DFT results

BiFeO4 (I41md) / PBEsol+DMFT at 600 K with no U on the anions (remark: as a metal, which may be false) / daylight transmittance of a 10 nm film of the metal from dynamical mean-field theory: 68 % / conductivity spectral weight from 0 to 0.5 eV in DMFT, normalised to its band-theory value: 58 % / α_sol (flat metal surface, DMFT): 80 % / DMFT absorption coefficient at 633 nm: 12.7 per μm / R(633 nm) from DMFT: 20 % / PM-state gap in the DMFT optical-response calculation: 0.0 eV
Mg₂Fe₃Al intermetallic (R3̄m) / r2SCAN+DMFT at 600 K with a fixed double counting / daylight transmittance of a 10 nm film of the metal from dynamical mean-field theory: 25 % / Eg from paramagnetic DMFT optics: 0.0 eV / conductivity spectral weight from 0 to 0.5 eV in DMFT, normalised to its band-theory value: 90 % / DMFT absorption coefficient at 5000 nm: 27.0 per μm / R(5000 nm) from DMFT: 83 % / DMFT solar absorptance of a flat surface: 39.1 %
Fe₅Co₃ intermetallic (Im3̄m) / r2SCAN+DMFT at 600 K with a fixed double counting / daylight transmittance of a 10 nm film of the metal from dynamical mean-field theory: 18 % / Eg from paramagnetic DMFT optics: 0.0 eV / conductivity spectral weight from 0 to 0.5 eV in DMFT, normalised to its band-theory value: 58 % / DMFT absorption coefficient at 5000 nm: 36.8 per μm / R(5000 nm) from DMFT: 87 % / DMFT solar absorptance of a flat surface: 28.1 %
TbFe₂B₂ (terbium iron boride) (I4/mmm) / r2SCAN+DMFT at 600 K with a fixed double counting (remark: 4f levels left out) / daylight transmittance of a 10 nm film of the metal from dynamical mean-field theory: 22 % / Eg from paramagnetic DMFT optics: 0.0 eV / conductivity spectral weight from 0 to 0.5 eV in DMFT, normalised to its band-theory value: 81 % / DMFT absorption coefficient at 5000 nm: 33.7 per μm / R(5000 nm) from DMFT: 89 % / DMFT solar absorptance of a flat surface: 46.6 %
ThCr2Si2-type BaCo2As2 (I4/mmm) / r2SCAN+DMFT at 600 K with no U on the anions and a fixed double counting / daylight transmittance of a 10 nm film of the metal from dynamical mean-field theory: 50 % / Eg from paramagnetic DMFT optics: 0.0 eV / conductivity spectral weight from 0 to 0.5 eV in DMFT, normalised to its band-theory value: 88 % / DMFT absorption coefficient at 5000 nm: 32.6 per μm / R(5000 nm) from DMFT: 90 % / DMFT solar absorptance of a flat surface: 52 % [measured: band gap 0 eV (metallic, no gap)]
Mn₇InN₂ (manganese indium nitride) (P4/mmm) / r2SCAN+DMFT at 600 K with no U on the anions and a fixed double counting / daylight transmittance of a 10 nm film of the metal from dynamical mean-field theory: 26 % / Eg from paramagnetic DMFT optics: 0.0 eV / conductivity spectral weight from 0 to 0.5 eV in DMFT, normalised to its band-theory value: 58 % / DMFT absorption coefficient at 5000 nm: 20.3 per μm / R(5000 nm) from DMFT: 78 % / DMFT solar absorptance of a flat surface: 44.7 %
Mn₂GaGe (manganese gallium germanide) (I4mm) / r2SCAN+DMFT at 600 K with a fixed double counting / daylight transmittance of a 10 nm film of the metal from dynamical mean-field theory: 17 % / Eg from paramagnetic DMFT optics: 0.0 eV / conductivity spectral weight from 0 to 0.5 eV in DMFT, normalised to its band-theory value: 120 % / DMFT absorption coefficient at 5000 nm: 18.7 per μm / R(5000 nm) from DMFT: 76 % / DMFT solar absorptance of a flat surface: 41.5 %
Mn₃Pd₅ intermetallic (Cmmm) / r2SCAN+DMFT at 600 K with a fixed double counting / daylight transmittance of a 10 nm film of the metal from dynamical mean-field theory: 20 % / Eg from paramagnetic DMFT optics: 0.0 eV / conductivity spectral weight from 0 to 0.5 eV in DMFT, normalised to its band-theory value: 49 % / DMFT absorption coefficient at 5000 nm: 32.2 per μm / R(5000 nm) from DMFT: 87 % / DMFT solar absorptance of a flat surface: 35.7 %